{"compound": "ScAlO3", "space_group": "#146", "method": "HSEsol", "calculated energy gap [eV]": 6.3}
{"compound": "Sn2S2SeTe", "space_group": "#156", "method": "optB88-vdW", "calculated energy gap [eV]": 0.0}
{"compound": "TaTiCo6", "space_group": "#187", "method": "MACE-MPA-0 (machine-learned potential)", "elastic stiffness c44 [GPa]": 65.00}
{"compound": "In2Ga3N5", "space_group": "#166", "method": "CHGNet 0.3.0 (machine-learned potential)", "atomic volume [Å3/atom]": 11}
{"compound": "La2V2O7", "space_group": "I41/a", "method": "PBE+U", "net magnetic moment μ [μB per atom]": 0.2}
{"compound": "AgCuS", "space_group": "Cmcm", "method": "PBEsol", "formation energy per atom [eV/atom]": -0.1}
{"compound": "Mg2STe", "space_group": "#156", "system": "+1.2% biaxial strain in the (11-20) plane", "method": "PET-OMAD-S (machine-learned potential)", "remark": "without LO-TO splitting", "highest Γ-point phonon frequency [cm⁻¹]": 331}
{"compound": "CoPt", "space_group": "#221", "system": "at 4 GPa", "method": "EAM (force field)", "enthalpy relative to the P-6m2 phase [meV/atom]": -19.46}
{"compound": "CsKPtCl3Br3", "space_group": "#160", "method": "r²SCAN", "remark": "doubtful", "direction-averaged hole mass mh (harmonic mean) [m_0]": 1.416}
{"compound": "cubic RbPbI3", "method": "LDA", "GH [GPa]": 8.11, "Young's modulus (Voigt–Reuss–Hill average) [GPa]": 21.54, "elastic stiffness c11 [GPa]": 52.40, "elastic stiffness c12 [GPa]": 5.03, "elastic stiffness c44 [GPa]": 3.17}
{"compound": "Ga2In2SeTe5", "system": "freestanding sheet", "method": "PBEsol", "in-plane ⟨Y2D⟩ [N/m]": 54.17}
{"compound": "MAB phase Mo2AlB2", "method": "PET-OMat-S (machine-learned potential)", "formation energy per atom [eV/atom]": -0.5}
{"compound": "Sn2Ge3Si3", "space_group": "P3m1", "method": "PBEsol", "cell length a [Å]": 4.096, "lattice constant c [Å]": 13.46, "crystal density [g/cm³]": 4.583, "mean distance to the closest neighbouring atom [Å]": 2.463}
{"compound": "BaCuRuAs2", "space_group": "#119", "method": "PBEsol", "formation energy per atom [eV/atom]": -0.5}
{"compound": "TiNbSi2", "space_group": "#123", "method": "PET-MAD-S 1.6 (machine-learned potential)", "remark": "without LO-TO splitting", "highest Γ-point phonon frequency [cm⁻¹]": 401}
{"compound": "cubic perovskite LaAlO3", "method": "PET-MAD-S 1.6 (machine-learned potential)", "atomic volume [Å3/atom]": 11, "observed": "volume 11.11 Å³/atom (diffraction)"}
{"compound": "Ge3Si", "space_group": "R3m", "system": "+2.4% biaxial strain in the (11-20) plane, other dimensions held", "method": "PBE", "remark": "without LO-TO splitting", "highest Γ-point phonon frequency [cm⁻¹]": 363}
{"compound": "C3Si2", "space_group": "#160", "method": "MACE-MPA-0 (machine-learned potential)", "atomic volume [Å3/atom]": 10}
{"compound": "MnS2", "space_group": "#166", "method": "LDA", "net magnetic moment μ [μB per atom]": 0.9}
{"compound": "Cu3Zn2Al5", "space_group": "#8", "method": "PBEsol", "formation energy per atom [eV/atom]": -0.1}
{"compound": "Bi2PtSnO6", "space_group": "#148", "method": "LDA", "DOS near EF (about ±0.2 eV) [states/eV per atom]": 0.279}
{"compound": "Zn4Co6O13", "space_group": "#42", "method": "PBE+U", "formation energy per atom [eV/atom]": -1.3}
{"compound": "MnBi2Te4", "system": "sheet, +0.8% biaxial strain in its plane", "method": "PBEsol", "mean distance to the closest neighbouring atom [Å]": 2.959, "geometric thickness (center to center of the outermost atoms) [Å]": 10.67, "shortest bond length from Te to its first coordination sphere [Å]": 2.882, "d_max from Te to its first coordination shell [Å]": 3.017}
{"compound": "W3MoO12", "space_group": "P4/mmm", "system": "-3% uniaxial strain along [001]", "method": "HSE06@PBE", "calculated smallest direct gap [eV]": 1.790}